Calculated properties

Crystal & Symmetry & Functional & Result & observed \\
\hline
rhombohedral Al$_2$Ga$_2$Ca$_2$Ba & No. 166 & r2SCAN & zz component of the Al electric-field-gradient tensor in its principal axis system 1.14 ×10²¹ V/m²; η$_Q$(Al) 0.00; absolute value of eQV_zz/h at the aluminum nucleus 4.04 MHz; maximum aluminum nuclear quadrupole resonance (NQR) frequency 1.21 MHz & - \\
monoclinic Ga$_5$ZnAg$_4$ & No. 12 & r2SCAN & bandwidth of hyperbolic dispersion 0.00 eV; mean imaginary part of the interband dielectric function from 800 to 2500 nm 63 & - \\
C24H23NO5S & P1 & r2SCAN+rVV10 & m*$_{DOS}$ (electrons) 10 mₑ; effective DOS N$_c$ (T = 300 K) 8.3e+20 per cm³; energy separation to the next conduction band 1.31 eV; effective mass of a hole (m*$_h$) 28 mₑ; hole density-of-states effective mass 14 mₑ; valence band effective density of states N$_v$ at 300 K 1.3e+21 per cm³ & - \\
hexagonal Sn$_4$Mg$_6$Ba & No. 187 & r2SCAN & D(E$_F$) with spin-orbit interaction 0.23 per eV per atom & - \\
trigonal MnBiNaCl$_6$ & No. 163 & r2SCAN+U+rVV10 & B/G ratio 2.32; longitudinal sound velocity v$_L$ 3.38 km s⁻¹; transverse acoustic velocity 1.77 km s⁻¹; Debye sound velocity v$_D$ 1.98 km s⁻¹; Debye temperature 199 K; minimum lattice thermal conductivity 0.44 W/(m K) & - \\
triclinic CuIrRh$_3$ & No. 2 & r2SCAN & 400–700 nm absorption cross section per volume of a sphere in water in the small-particle limit 7.6 μm²/μm³; 700–1350 nm absorption cross section per volume of a sphere in water in the small-particle limit 1.5 μm²/μm³ & - \\
Ag3GeP7 & P21/m & r2SCAN & atomic volume 19 A^3/atom & - \\
orthorhombic Ga$_5$Ba$_2$Ge & No. 63 & r2SCAN & occupation n_5p per Ba atom 5.9; DOS-weighted average of E − E$_F$ over occupied Ba 5p states -13.62 eV; occupation n_4s per Ga atom 1.2; DOS-weighted average of E − E$_F$ over occupied Ga 4s states -6.39 eV; occupation n_4p per Ga atom 2.3; DOS-weighted average of E − E$_F$ over occupied Ga 4p states -3.05 eV & - \\
tetragonal InFeCu$_2$Se$_4$ & No. 121 & r2SCAN shifted to the HSE06 gap & static refractive index n(0) 3.36; ε$_∞$ 11.3; index of refraction n for 589 nm light 4.60; birefringence Δn at long wavelengths 0.209; birefringence value (Δn) at λ = 589 nm 0.674; direct optical absorption onset E$_{onset}$ at 1 μm⁻¹ 1.22 eV & - \\
monoclinic MoZrSb$_4$ & No. 8 & r2SCAN & solar absorptance at zero transmittance 49 %; luminous transmittance of a 10 nm thick film 18 %; bandwidth of hyperbolic dispersion 0.00 eV; mean imaginary part of the interband dielectric function from 800 to 2500 nm 20 & - \\
monoclinic Na$_3$BP$_2$ & No. 14 & r2SCAN & atomic volume 23 A^3/atom & volume 23.12 Å³/atom (diffraction) \\
monoclinic V$_3$Nb$_4$FeSe$_{20}$ & No. 6 & r2SCAN+rVV10 & first-neighbor distance r(Se–Se) 2.36 Å; nearest-neighbour bond length d(Fe–Se) 2.42 Å; nearest-neighbour bond length d(V–Se) 2.43 Å; nearest-neighbour bond length d(Nb–Se) 2.63 Å & - \\